Calculated properties

When Hg3Zn3Se5Te [C2/m] is calculated with r2SCAN, the V/N is 23.0 A^3/atom.

We ran PET-OMat-S (machine-learned potential) on MgBe3Se4 [P-43m] (-1.5% biaxial strain in the (001) plane) and found that its V/N is 19.3 A^3/atom.

We ran PBEsol on HgSn3Pb2Te6 [C2/m] and found that its V/N is 31.2 A^3/atom.

When K2PtBr6 [P4/mnc] (+1.5% biaxial strain in the (001) plane) is calculated with PET-OMAD-S (machine-learned potential), the V/N is 30.2 A^3/atom. Measurements on unstrained K2PtBr6 (Fm-3m) find a volume of 30.80 Å³/atom (diffraction).

When CdHgZn2S4 [Pm] is calculated with WC, the V/N is 21.9 A^3/atom.

We ran HSE06 on Ir7Cu [Fm-3m] and found that its V/N is 13.8 A^3/atom.

We ran r2SCAN on Na3NO3Se [R3c] and found that its V/N is 14.0 A^3/atom.

When L12 LaSn3 [Pm-3m] is calculated with HSE06, the V/N is 27.4 A^3/atom. Experimentally, it has a volume of 27.17 Å³/atom (diffraction).

We ran PBEsol on GdCuSTe [R-3m] (-1% uniaxial strain along [0001]) and found that its V/N is 23.0 A^3/atom.

When CoCaNaH6 [F-43m] is calculated with optB88-vdW, the V/N is 9.2 A^3/atom.

When Ge10SiC [Cm] is calculated with GFN1-xTB (tight binding), the V/N is 22.0 A^3/atom.

When ScWN3 [C2/m] is calculated with r2SCAN, the V/N is 13.0 A^3/atom.

We ran MACE-MPA-0 (machine-learned potential) on Ni2CoNb3Si3 [P3m1] and found that its V/N is 15.2 A^3/atom.

When C10H8BCl2N2 [P-1] is calculated with rVV10, the V/N is 10.8 A^3/atom. In experiments on it, the volume is 11.18 Å³/atom (100 K, diffraction).

We ran HSE06 on KAlTe2 [C2/c] and found that its V/N is 37.8 A^3/atom.

We ran MACE-MPA-0 (machine-learned potential) on NiCr5Nb6 [Immm] (uniaxial strain ε = -1.2% along [001]) and found that its V/N is 14.9 A^3/atom.